TiHfSiGe (space group No. 47) was studied in PBE, where its unit-cell parameter a equals 3.807 Å, its lattice constant b equals 3.836 Å, its unit-cell edge length c equals 4.635 Å, its mass per unit volume equals 8.023 g cm⁻³, its mean nearest-neighbour distance equals 2.702 Å and its average nearest-neighbor distance around Ti (CN = 12) equals 2.903 Å.
Experimentally, CaGeN2 (I-42d) has a = 5.426, c = 7.154 Å (chalcopyrite). CaGeN2 (space group I-42d) was studied in PBEsol, where its unit-cell parameter a equals 5.416 Å and its unit-cell edge length c equals 7.096 Å.
Within PBE, a substitutional Si impurity at the Ga site (site 2 of 3) in ordered In<sub>0.25</sub>Ga<sub>0.75</sub>As (space group No. 160) (1-in-12 replacement) is found to have a unit-cell parameter a of 4.156 Å, a unit-cell edge length c of 40.64 Å, an average bond length at the dopant site (4 nearest neighbors) of 2.466 Å and a relative change in volume per atom of 0.418 %.
Within LDA, ZnMnS<sub>2</sub> (space group No. 123) is found to have a unit-cell parameter a of 3.459 Å, a unit-cell edge length c of 4.976 Å, a mass per unit volume of 5.144 g cm⁻³, a mean nearest-neighbour distance of 2.446 Å and a minimum distance between any two atoms of 2.446 Å.
AlBAs<sub>2</sub> (space group No. 160) was studied in PBE, where its unit-cell parameter a equals 3.719 Å and its unit-cell edge length c equals 18.74 Å.
Within PBE, a substitutional Mg impurity at the Ti site (site 2 of 2) in Ti<sub>3</sub>WC<sub>4</sub> (space group No. 166) (1-in-12 replacement) is found to have a unit-cell parameter a of 3.074 Å, a unit-cell edge length c of 30.25 Å, an average bond length at the dopant site (6 nearest neighbors) of 2.240 Å and a relative change in volume per atom of 0.721 %.
Within PBEsol, ordered Ga<sub>1.5</sub>Al<sub>0.5</sub>O<sub>3</sub> (space group No. 146) is found to have a unit-cell parameter a of 4.948 Å, a unit-cell edge length c of 13.34 Å, a mass per unit volume of 5.849 g cm⁻³, a mean nearest-neighbour distance of 1.908 Å and an average nearest-neighbor distance around Ga (CN = 6) of 2.005 Å.
NbTaK<sub>2</sub>O<sub>6</sub> (space group No. 6) was studied in PBEsol, where its unit-cell parameter a equals 3.982 Å, its lattice constant b equals 7.965 Å and its unit-cell edge length c equals 4.015 Å.
Within PBE, a substitutional Hf impurity at the Ca site (14-fold site) in CdCa<sub>2</sub>Ge (space group No. 69) (25% Hf substitution) is found to have a unit-cell parameter a of 8.071 Å, a lattice constant b of 9.736 Å, a unit-cell edge length c of 9.937 Å, an average bond length at the dopant site (14 nearest neighbors) of 3.441 Å and a relative change in volume per atom of -5.479 %.
Within PBEsol, ZnGeN2 (space group R3m) is found to have a unit-cell parameter a of 3.183 Å, a unit-cell edge length c of 15.76 Å, a mass per unit volume of 5.982 g cm⁻³, a mean nearest-neighbour distance of 1.873 Å and a minimum distance between any two atoms of 1.780 Å.
Al<sub>2</sub>Rh (space group No. 225) was studied in r2SCAN, where its unit-cell parameter a equals 5.826 Å.
Within LDA, ScYN<sub>2</sub> (space group No. 156) is found to have a unit-cell parameter a of 3.276 Å and a unit-cell edge length c of 16.05 Å.
Within PBE, a Pb dopant on a Ga site in ordered In0.6Ga0.2Al0.2N (space group R3m, rhombohedral) (1 in 4) is found to have a unit-cell parameter a of 3.441 Å, a unit-cell edge length c of 42.38 Å, an average bond length at the dopant site (4 nearest neighbors) of 2.269 Å and a relative change in volume per atom of 2.729 %.
Within r2SCAN+rVV10, SnGeSSe (space group Pm) is found to have a unit-cell parameter a of 4.525 Å, a lattice constant b of 3.869 Å and a unit-cell edge length c of 11.08 Å.
A substitutional vanadium impurity at the Mo site (site 2 of 2) in Mo<sub>2</sub>WS<sub>6</sub> (space group No. 8) (1-in-6 replacement) was studied in PBE+D3(BJ), where its unit-cell parameter a equals 11.92 Å, its lattice constant b equals 3.162 Å, its unit-cell edge length c equals 9.374 Å, its average bond length at the dopant site (6 nearest neighbors) equals 2.347 Å and its relative change in volume per atom equals -1.532 %.
Within PBE, In2GaAl2P5 (space group R3m) is found to have a unit-cell parameter a of 4.019 Å, a unit-cell edge length c of 49.36 Å, a mass per unit volume of 3.667 g cm⁻³, a mean nearest-neighbour distance of 2.417 Å and a minimum distance between any two atoms of 2.368 Å.
Ba3SrS4 (space group Pm-3m) was studied in PBE, where its unit-cell parameter a equals 6.362 Å.
As measured, LaCl3 (P63/m) has a = 7.483, c = 4.375 Å and a density of 3.85 g/cm³ (Ce-activated). hexagonal LaCl3 (space group P63/m) was studied in PBE, where its unit-cell parameter a equals 7.599 Å, its unit-cell edge length c equals 4.376 Å, its mass per unit volume equals 3.722 g cm⁻³, its mean nearest-neighbour distance equals 2.958 Å and its average nearest-neighbor distance around La (CN = 9) equals 2.970 Å.
Within PBE+D3(BJ), a substitutional Br impurity at the S site (site 3 of 3) in ordered SnS<sub>1.5</sub>Se<sub>0.5</sub> (space group No. 156) (1-in-12 replacement) is found to have a unit-cell parameter a of 3.732 Å, a unit-cell edge length c of 11.89 Å, an average bond length at the dopant site (3 nearest neighbors) of 2.878 Å and a relative change in volume per atom of 2.781 %.
Within PBE, ordered Cd<sub>0.5</sub>Zn<sub>0.5</sub>Te (space group No. 156) is found to have a unit-cell parameter a of 4.513 Å and a unit-cell edge length c of 7.462 Å.
PbSiC<sub>2</sub> (space group No. 156) was studied in PBEsol, where its unit-cell parameter a equals 3.389 Å and its unit-cell edge length c equals 16.88 Å.
Within r2SCAN+D3(BJ), In4TeSeS2 (space group Pm) is found to have a unit-cell parameter a of 6.954 Å, a lattice constant b of 4.027 Å, a unit-cell edge length c of 8.782 Å, a mass per unit volume of 5.112 g cm⁻³, a mean nearest-neighbour distance of 2.614 Å and a β (conventional cell) of 105.4 degrees.
Within r2SCAN, a substitutional Si impurity at the B site (next to 6 B) in B<sub>6</sub>As (space group No. 166) (1-in-24 replacement) is found to have a unit-cell parameter a of 6.178 Å, a unit-cell edge length c of 12.16 Å, an average bond length at the dopant site (6 nearest neighbors) of 2.037 Å and a relative change in volume per atom of 3.933 %.
Within LDA, a substitutional Zr impurity at the Al site (site 3 of 3) in ordered Ga<sub>0.5</sub>Al<sub>1.5</sub>O<sub>3</sub> (space group No. 146) (1-in-12 replacement) is found to have a unit-cell parameter a of 4.862 Å, a unit-cell edge length c of 13.07 Å, an average bond length at the dopant site (6 nearest neighbors) of 2.106 Å and a relative change in volume per atom of 3.303 %.
Within PBEsol, a substitutional Sn impurity at the Ga site (site 3 of 3) in ordered In<sub>0.25</sub>Ga<sub>0.75</sub>N (space group No. 31) (8.33% Sn substitution) is found to have a unit-cell parameter a of 3.285 Å, a lattice constant b of 11.46 Å, a unit-cell edge length c of 5.373 Å, an average bond length at the dopant site (4 nearest neighbors) of 2.079 Å and a relative change in volume per atom of 2.800 %.
Experiment gives TiSrO3 (I4/mcm) a = 5.507, c = 7.796 Å (50 K). tetragonal TiSrO<sub>3</sub> was studied in PBEsol, where its unit-cell parameter a equals 5.489 Å and its unit-cell edge length c equals 7.813 Å.
In experiments on CaSrGe (Pnma), a = 8.124, b = 4.949, c = 9.184 Å (single crystal, single-crystal X-ray diffraction, on the paper's own axes). Within PBE, CaSrGe (space group No. 62) is found to have a unit-cell parameter a of 8.162 Å, a lattice constant b of 4.977 Å, a unit-cell edge length c of 9.198 Å, a mass per unit volume of 3.562 g cm⁻³, a mean nearest-neighbour distance of 3.143 Å and a minimum distance between any two atoms of 3.066 Å.
In experiments on InAs (P63mc), a = 4.274 Å (wurtzite). In experiments on InAs (zinc blende, F-43m), the density is 5.58 g/cm³. wurtzite InAs (space group P63mc) was studied in PBE, where its unit-cell parameter a equals 4.356 Å, its unit-cell edge length c equals 7.158 Å, its mass per unit volume equals 5.357 g cm⁻³, its mean nearest-neighbour distance equals 2.671 Å and its minimum distance between any two atoms equals 2.671 Å.
A substitutional Ge impurity at the Si site in NiCo<sub>3</sub>Si<sub>8</sub> (space group No. 221) (1-in-16 replacement) was studied in PBE, where its unit-cell parameter a equals 5.386 Å, its average bond length at the dopant site (4 nearest neighbors) equals 2.366 Å and its relative change in volume per atom equals 1.015 %.
Mg3Zn3S5Se (space group P3m1) was studied in r2SCAN, where its unit-cell parameter a equals 3.935 Å and its unit-cell edge length c equals 19.30 Å.
Sn at a substitutional site in hcp In (1-in-36 replacement) was studied in r2SCAN, where its unit-cell parameter a equals 3.347 Å, its unit-cell edge length c equals 5.451 Å, its average bond length at the dopant site (12 nearest neighbors) equals 3.339 Å and its relative change in volume per atom equals 0.044 %.
Experimentally, Ge (Fd-3m) has a = 5.65 Å (single crystal, 300 K). diamond-cubic Ge (space group No. 227) was studied in r2SCAN, where its unit-cell parameter a equals 5.675 Å.